First-principles data

According to PBEsol+D3(BJ), vacancy-ordered double perovskite rubidium hexachlorostannate has an incompressibility of 19 GPa. According to revTPSS, Sr₃SnZr₂O₉ (space group Cmmm) (pressurized to 12 GPa) has a directionally averaged hole effective mass (harmonic mean) of 1.118 m₀. When MnFeAs (Cu2Sb type, P4/nmm) is measured, the ordered moment is 3.6 μB (for Mn, M(II) site, mainly Mn). According to SCAN, MnFeAs (space group P-62m) has an electronic density of states near the Fermi level (within about 0.2 eV) of 0.301 states/eV per atom, a spin polarization near EF of 62.96 % and a largest atomic spin magnetic moment of 3.515 Bohr magnetons. According to PBE, TiVO₄ (space group Cmmm) (+0.8% equibiaxial strain in (100)) has an electronic density of states near the Fermi level (within about 0.2 eV) of 0.479 states/eV per atom, a spin polarization near EF of 99.45 % and a largest atomic spin magnetic moment of 0.832 Bohr magnetons. At the PBEsol level, a 2D slab of BiSbS₃ (uniaxially strained in-plane by +1.5%, normal to a shortest lattice vector, remaining dimensions unchanged) (remark: doubtful) shows an EA of 5.39 eV. At the LDA level, MoRu2Al (space group Fm-3m) (remark: without LO-TO splitting) shows a highest optical phonon frequency at Γ of 320 cm⁻¹. According to r²SCAN, NbSi₃C₂Ge₂ (space group P3m1) has an electronic density of states near the Fermi level (within about 0.2 eV) of 0.306 states/eV per atom. At the HSE06@PBE level, ordered Hf₀.₂₅Zr₀.₇₅Se₂ (space group P-4m2) (remark: doubtful: the step to a band edge, which was taken from another method's bands, may not hold here) shows a calculated min. direct gap of 1.225 eV. At the PBEsol level, B1 yttrium bismuthide shows an electronic density of states near the Fermi level (within about 0.2 eV) of 0.153 states/eV per atom, an avg. Fermi velocity vF of 7.469 10⁵ m/s, a Voigt–Reuss–Hill shear modulus of 32.56 GPa, a Hill-averaged Young's modulus of 82.63 GPa, an elastic stiffness coefficient c11 of 146.6 GPa and an elastic stiffness coefficient c12 of 16.20 GPa. At the PBE+D3 level, ordered Al₀.₅InGa₀.₅Se₃ (space group R3) (remark: doubtful) shows an electronic density of states near the Fermi level (within about 0.2 eV) of 0.013 states/eV per atom. According to HSE06@PBE, ordered Al₀.₂₅Ga₀.₇₅P (space group P-43m) has a calculated min. direct gap of 2.299 eV. At the PBE level, ordered Sn₀.₂Si₀.₈C (space group I-4) (remark: doubtful: it includes the strain energy of another functional's geometry) shows a formation energy of -0.01 eV atom⁻¹. At the MACE-MPA-0 (machine-learned potential) level, NbMo₇ (space group C2/m) shows a Voigt–Reuss–Hill shear modulus of 108.6 GPa, a Hill-averaged Young's modulus of 291.0 GPa, a ν_VRH of 0.340, an aggregate compressional wave velocity VP of 6.720 km s⁻¹, a shear sound speed (polycrystalline) of 3.309 km s⁻¹ and an elastic Debye temperature θD of 438.9 K. According to r²SCAN, Hf₂W₂AlC₃ (space group P-3m1) has a calculated band-gap energy of 0.00 eV. At the PBEsol level, Al3O4 (space group Imma) (remark: doubtful: it includes the strain energy of another functional's geometry) shows a formation energy of -2.68 eV atom⁻¹. According to r²SCAN, Pb₃CdS₄ (space group Pmmm) (+2% equibiaxial strain in (001)) has a lattice constant a of 4.193 Å, a lattice parameter b of 6.006 Å, a unit-cell parameter c of 8.164 Å, a density ρ of 6.963 g/cm³, an average nearest-neighbour interatomic distance of 2.880 Å and a min. Cd–1NN distance of 2.799 Å. In the lab, MoSi2 (I4/mmm) shows a volume of 13.42 Å³/atom (diffraction). According to CHGNet 0.3.0 (machine-learned potential), molybdenum disilicide (MoSi₂) (space group Fm-3m) has a cell volume per atom of 17.6 Å³ per atom. At the LDA level, YSc₂N₃ (space group C2/m) shows a cell volume per atom of 11.9 Å³ per atom. As measured, Cs2WCl6 (Fm-3m) has a formation enthalpy of -1446 kJ/mol (298 K, combustion calorimetry). At the r²SCAN level, vacancy-ordered double perovskite cesium hexachlorotungstate(IV) (space group Fm-3m) shows a formation energy of -1.60 eV atom⁻¹. Experimentally, CuI (F-43m) has a volume of 29.08 Å³/atom (diffraction). At the r²SCAN level, γ-copper iodide shows a cell volume per atom of 27.3 Å³ per atom. At the PBE+D3(BJ) level, gold(I) chloride (AuCl) (space group P4₂/ncm) shows a calculated min. direct gap of 1.868 eV. According to PBEsol, a 2D slab of NbSeTe (remark: without LO-TO splitting) has a highest optical phonon frequency at Γ of 282 cm⁻¹. According to PBE+U, BaLa₂CoO₅ (space group P4/mbm) has a lattice constant a of 6.869 Å and a unit-cell parameter c of 5.982 Å. Experimentally, ZnS (F-43m) has a highest zone-centre phonon of 278 cm⁻¹ (at 16 K, by Raman scattering). According to r²SCAN, rocksalt zinc sulphide (space group Fm-3m) (remark: doubtful; without LO-TO splitting) has a highest optical phonon frequency at Γ of 61 cm⁻¹. Experiment gives unstrained SnO2 (rutile (cassiterite), P42/mnm) a highest zone-centre phonon of 773 cm⁻¹ (Raman). According to rigid-ion Morse (force field), tetragonal rutile tin dioxide (+3% equibiaxial strain in (001)) (remark: without LO-TO splitting) has a highest optical phonon frequency at Γ of 791 cm⁻¹. At the Tersoff (force field) level, Ge4Si3 (space group R3m) (-3.6% biaxial strain in the (0001) plane, other dimensions held) shows an elastic strain energy of 40.20 meV/atom and a half-trace of the in-plane stress tensor (compression negative) of -9.016 GPa. According to PBE, ordered WS₀.₅Se₁.₅ (space group P-3m1) (remark: doubtful: it includes the strain energy of another functional's geometry) has a formation energy of -0.58 eV atom⁻¹. At the HSEsol level, Pb₃ZrTi₂O₉ (space group Cmmm) (pressurized to 8 GPa) shows a calculated band-gap energy of 3.19 eV. In experiments on SnSb (Fm-3m), the volume is 28.79 Å³/atom (diffraction). According to PBE, zincblende tin antimonide has a cell volume per atom of 41.3 Å³ per atom. According to PBEsol, AlGaAs2 (space group P4/mmm) has a formation energy of -0.14 eV atom⁻¹. At the MACE-MPA-0 (machine-learned potential) level, LuScTa₂O₈ (space group I-4) shows a cell volume per atom of 11.7 Å³ per atom. According to PBEsol, Co₂NiSi₆ (space group I4/mmm) (+2% equibiaxial strain in (001)) has a lattice constant a of 3.841 Å, a unit-cell parameter c of 15.64 Å, a density ρ of 4.968 g/cm³, an average nearest-neighbour interatomic distance of 2.309 Å, a min. Ni–1NN distance of 2.336 Å and a distance from Ni to its farthest first-shell neighbor of 2.336 Å.